Calculated properties

S5 Se3 Zn8 in P3m1 ([1-100] axis strained uniaxially by -1%) was studied in PET-OMat-S (machine-learned potential), where its strain energy per atom equals 0.537 meV/atom and its tension-positive uniaxial stress equals -0.819 GPa.
Within DFT (r2SCAN), B2 MgAg in Pm-3m (remark: without LO-TO splitting) is found to have a maximum zone-center phonon frequency (no LO-TO splitting) of 207 1/cm.
Ba1 O6 Sr1 Zr2 in Amm2 (applied [010]–[001] shear of +1.5%) was studied in DFT (PBEsol), where its electron band mass equals 0.57 m₀.
Within PET-MAD-S 1.6 (machine-learned potential), Al4 As1 P2 Sb1 in Pmm2 ([100] axis strained by +1.5%, remaining dimensions unchanged) is found to have a strain energy per atom of 1.946 meV/atom and a tension-positive uniaxial stress of 1.780 GPa.
Within DFT (PBEsol), an isolated sheet of Ga1 In1 S2 (-1% in-plane biaxial strain) (remark: without LO-TO splitting) is found to have a maximum zone-center phonon frequency (no LO-TO splitting) of 341 1/cm.
Within DFT (r2SCAN), Cd2 Hg2 S3 Se1 in P3m1 is found to have a harmonic mean of the directional hole effective masses of 0.139 m₀.
Within WC, Nb1 Si4 Ta2 Zr1 in Pmmm is found to have a near-Fermi-level density of states (DOS, window half-width ≈ 0.2 eV) of 0.454 states/eV per atom.
rock-salt zirconium mononitride in Fm-3m (biaxially strained by +3% in the (001) plane) was studied in RPBE, where its near-Fermi-level density of states (DOS, window half-width ≈ 0.2 eV) equals 0.362 states/eV per atom, its mean carrier speed at the Fermi energy equals 9.361 10⁵ m/s, its strain energy per atom equals 34.72 meV/atom and its average in-plane normal stress (+ tensile, − compressive) equals 13.74 GPa.
Within DFT (PBEsol), Al2 Ga1 Lu1 O6 in R3 is found to have a formation energy from the elements of -2.85 eV per atom.
Within PET-OMat-S (machine-learned potential), Na2MgSn in P63/mmc (-3% biaxial strain in the (0001) plane) is found to have a strain energy per atom of 13.19 meV/atom and an average in-plane normal stress (+ tensile, − compressive) of -2.704 GPa.
An isolated sheet of Bi1 Sb1 Se1 Te2 (uniaxial strain εyy = +3%, y in-plane and ⊥ shortest lattice vector) was studied in DFT (PBEsol), where its CBM depth below vacuum equals 4.70 eV.
Within DFT (PBEsol), K2GeAs2 in Ibam (+2% biaxial strain in the (001) plane) is found to have a lattice parameter a of 7.082 Å, a unit-cell edge length b of 13.54 Å, a c-axis length of 6.518 Å, a D_calc of 3.196 g/cm³, a nearest-neighbor distance averaged over all atoms of 2.856 Å and a shortest bond length from K to its first coordination sphere of 3.439 Å. Experimentally, K2GeAs2 (Ibam) has a = 7.028, b = 13.292, c = 6.548 Å (diffraction, on the paper's own axes).
Al3 As4 Ga1 in Amm2 ([100] axis strained by +3%, remaining dimensions unchanged) was studied in DFT (PBEsol) (remark: doubtful: the k-mesh, or the interpolation on it, may be too coarse), where its static dielectric constant ε0 equals 13.1.
C3 Hf1 N1 Zr3 in R3m (+2.4% (0001) biaxial strain, out-of-plane dimension fixed) was studied in DFT (r2SCAN), where its nearest-neighbor distance averaged over all atoms equals 2.342 Å, its shortest bond length from N to its first coordination sphere equals 2.391 Å and its maximum distance from N to its first-shell neighbors equals 2.396 Å.
Within DFT (PBEsol), Cr1 N5 Ti3 Zr1 in I4mm (biaxially strained by -1.6% in the (001) plane) is found to have a lattice parameter a of 2.984 Å, a c-axis length of 21.39 Å, a D_calc of 6.222 g/cm³, a nearest-neighbor distance averaged over all atoms of 2.059 Å, a shortest bond length from Ti to its first coordination sphere of 2.002 Å and a maximum distance from Ti to its first-shell neighbors of 2.277 Å.
Within DFT (PBEsol), N3 Nb1 Ta1 V1 in P-6 (biaxially strained by -4.5% in the (0001) plane) is found to have a calculated Eg of 0.00 eV.
chromium gallium carbide MAX phase ([1-100] axis strained uniaxially by -3%) was studied in MACE-MPA-0 (machine-learned potential), where its strain energy per atom equals 8.533 meV/atom and its tension-positive uniaxial stress equals -8.063 GPa.
Within DFT (r2SCAN), SrPd2BiP in I4mm is found to have a formation energy from the elements of -0.70 eV per atom.
Al1 As1 In1 N1 in Pmm2 was studied in PET-MAD-S 1.6 (machine-learned potential) (remark: without LO-TO splitting), where its maximum zone-center phonon frequency (no LO-TO splitting) equals 558 1/cm.
Within DFT-LDA, CaCd2S3 in Cmmm is found to have a near-Fermi-level density of states (DOS, window half-width ≈ 0.2 eV) of 0.197 states/eV per atom.
Ru3Ni5Ge2Si2 in P3m1 (+0.8% biaxial strain in the (0001) plane) was studied in DFT (r2SCAN), where its near-Fermi-level density of states (DOS, window half-width ≈ 0.4 eV) equals 0.592 states/eV per atom.
Mg1 Ni2 O3 in P-3m1 (biaxially strained by -3% in the (0001) plane) was studied in DFT (r2SCAN) (remark: doubtful), where its electron band mass equals 1.42 m₀.
Within DFT (r2SCAN), N8 Nb7 Ta1 in Pmm2 ([010] axis strained uniaxially by +4.5%) is found to have a near-Fermi-level density of states (DOS, window half-width ≈ 0.4 eV) of 0.160 states/eV per atom, a strain energy per atom of 38.36 meV/atom and a tension-positive uniaxial stress of 25.92 GPa.
A sheet of ScAsSe2Te was studied in MS2 (remark: doubtful), where its E_vac − E_VBM equals 4.55 eV.